Crystal & Space group & Method & Result & experiment \\
\hline
NaCN2H & Pbcm & r2SCAN meta-GGA & formation energy -0.35 eV per atom & - \\
TiOF & P4/mmm & r2SCAN+rVV10 & formation energy -3.43 eV per atom & - \\
KHgPb & P63/mmc & r2SCAN meta-GGA & net magnetic moment 0.00 μB per atom & - \\
Lu5YCu4 & P4/mmm & r2SCAN meta-GGA & formation energy -0.20 eV per atom & - \\
Sr2AgBiS4 & Cmmm & r2SCAN meta-GGA & formation energy -1.37 eV per atom & - \\
CsK2As7P4 & P1 & r2SCAN+rVV10 & volume 30.1 Å³ per atom & - \\
half-Heusler TaRuSb & - & r2SCAN meta-GGA & density 11.51 g/cm³; energy above competing phases -134 meV/atom; cohesive energy 6.06 eV/atom & - \\
Na2Li4S3 & Amm2 & r2SCAN+rVV10 & net magnetic moment 0.00 μB per atom & - \\
PtGa & P213 & a learned potential, on a structure that the potential relaxed and DFT didn't & volume by a learned potential, on a structure that it relaxed and DFT didn't 14.62 Å³ per atom; formation energy by a learned potential, on a structure that it relaxed and DFT didn't -0.710 eV per atom; energy above rivals by a learned potential, on a structure that it relaxed and DFT didn't -80 meV per atom & formation enthalpy = -114.6 kJ/mol (298 K, direct synthesis calorimetry) \\
cotunnite (PbCl2) & Pnma & r2SCAN+rVV10 & theoretical band gap 3.41 eV & band gap = 4.86 eV (probably a direct gap, at an unstated temperature, from optical spectra, on microcrystals embedded in NaCl) \\
Hg(NH2)Cl & Pmma & r2SCAN+D3 & formation energy -0.45 eV per atom & - \\
BaSr4Au2O8 & I4/mmm & r2SCAN meta-GGA & density-of-states mass of the electrons 0.60 mₑ; electron mass in the lightest direction 0.43 mₑ; electron mass in the heaviest direction 1.24 mₑ; electrons' distance to the next band at their edge 1.45 eV; density-of-states mass of the holes 1.75 mₑ; hole mass in the lightest direction 1.35 mₑ & - \\
corundum-type In2O3 & - & HSE06 hybrid DFT & theoretical band gap 2.74 eV & optical gap = 3.08 eV (rhombohedral (corundum-type), from the matched diffraction card and hexagonal indexing, powder, UV-visible absorption) \\
half-Heusler ScNiBi & - & r2SCAN+rVV10, averaged at 300 K & mean hole mass 0.38 mₑ & - \\
Ni2Zn3 & P21/m & r2SCAN meta-GGA & volume 12.0 Å³ per atom & - \\
K4Sn5 & I4mm & HSE06 hybrid DFT & theoretical band gap 0.30 eV & - \\